First-principles data

We ran optB88-vdW on SrMg2Au2Al2 (R-3m) and found that its ΔE_f is -0.53 eV/atom.
We ran r2SCAN on Sc3NiCu2Al3 (P-62m) and found that its ΔE_f is -0.56 eV/atom.
When Ti3Si5C8 (P3m1) is calculated with PET-OMAD-S (machine-learned potential), the ΔE_f is -0.12 eV/atom.
When CdIr2Ga2 (P4/mbm) is calculated with SCAN (remark: doubtful: it includes the strain energy of another functional's geometry), the ΔE_f is -0.28 eV/atom.
When Sc2Bi4O9 (C2/m) is calculated with MACE-MPA-0 (machine-learned potential), the ΔE_f is -2.03 eV/atom.
When NiSe2 (P-3m1) is calculated with PET-OMat-S (machine-learned potential) (remark: doubtful: it includes the strain energy of another functional's geometry), the ΔE_f is -0.28 eV/atom. In experiments on NiSe2 (Pa-3), the formation enthalpy is -109 kJ/mol (give or take 0.044, at 298 K).
We ran MACE-MPA-0 (machine-learned potential) on Sn7Te (Fm-3m) and found that its ΔE_f is 0.03 eV/atom.
We ran PET-MAD-S 1.6 (machine-learned potential) on Ca2Sn2SeS3 (I4/mmm) and found that its ΔE_f is -1.42 eV/atom.
When IrRhCoCu (P3m1) is calculated with revTPSS (remark: doubtful: it includes the strain energy of another functional's geometry), the ΔE_f is 0.07 eV/atom.
We ran r2SCAN on K2VCl5Br (I4mm) and found that its ΔE_f is -1.76 eV/atom.
When Na2CO3 (P2_1/m) is calculated with r2SCAN, the ΔE_f is -1.87 eV/atom. Experimentally, Na2CO3 (C2/m) has a formation enthalpy of -1131 kJ/mol (298 K).
When Ga4AlBP6 (P3m1) is calculated with r2SCAN, the ΔE_f is -0.42 eV/atom.
When Pd2S3 (R-3m) is calculated with r2SCAN+rVV10, the ΔE_f is -0.30 eV/atom.
When Mg2CdZnS4 (Cm) (ordered, space group Cm) is calculated with PET-OMat-S (machine-learned potential), the ΔE_f is -1.07 eV/atom.
When MgAu5Ag2 (I4/mmm) is calculated with MS-B86bl (remark: doubtful: it includes the strain energy of another functional's geometry), the ΔE_f is -0.26 eV/atom.
We ran PET-OMat-S (machine-learned potential) on Fe4IrMnSi2 (P-4m2) and found that its ΔE_f is -0.30 eV/atom.
When a 2D form of NpTeO5 is calculated with r2SCAN, the ΔE_f is -2.13 eV/atom.
We ran MACE-MPA-0 (machine-learned potential) on LiTa3O8 (P21/c) and found that its ΔE_f is -2.97 eV/atom.
When ZrCu4Mg (F-43m) is calculated with r2SCAN-L, the ΔE_f is -0.15 eV/atom.
We ran LDA on PbCdSn2Se4 (Cmme) (remark: doubtful: it includes the strain energy of another functional's geometry) and found that its ΔE_f is -0.48 eV/atom.
We ran LDA on HfZr3Mo2Ge4 (Amm2) (remark: doubtful: it includes the strain energy of another functional's geometry) and found that its ΔE_f is -0.73 eV/atom.
We ran LAK on Ag4Zn5Al (P4/mmm) (remark: doubtful: it includes the strain energy of another functional's geometry) and found that its ΔE_f is 0.07 eV/atom.
When LiYBr4 (P2/m) is calculated with r2SCAN (remark: doubtful: it includes the strain energy of another functional's geometry), the ΔE_f is -2.14 eV/atom.
We ran PBEsol on RbKTe5 (Cm) and found that its ΔE_f is -0.51 eV/atom.
When Sc4RuCu2Zn (R-3m) is calculated with MACE-MPA-0 (machine-learned potential), the ΔE_f is -0.40 eV/atom.
We ran rev-vdW-DF2 on W2Pb2S5Se3 (P3m1) and found that its ΔE_f is -0.15 eV/atom.
We ran PET-OMat-S (machine-learned potential) on Au4TeSeS6 (P1) (remark: doubtful: it relaxed to a cell whose proportions differ from the given one's by over 8%) and found that its ΔE_f is 0.06 eV/atom.
We ran HSE06 on Mn4FeRu3Ni4Ga4 (P-43m) (remark: doubtful) and found that its ΔE_f is -0.34 eV/atom.
When Pt2ZnSi (P21/m) is calculated with PBEsol, the ΔE_f is -0.61 eV/atom.
When Gd6TaO12 (R-3) is calculated with r2SCAN (remark: doubtful: it includes the strain energy of another functional's geometry), the ΔE_f is -3.61 eV/atom.
We ran N12 on Rb2ZnPo2 (Ibam) (remark: doubtful: it includes the strain energy of another functional's geometry) and found that its ΔE_f is -0.60 eV/atom.
When NbCo6Cu5 (Cmmm) is calculated with HSE06 (remark: doubtful: it relaxed to a cell whose proportions differ from the given one's by over 8%), the ΔE_f is 0.00 eV/atom.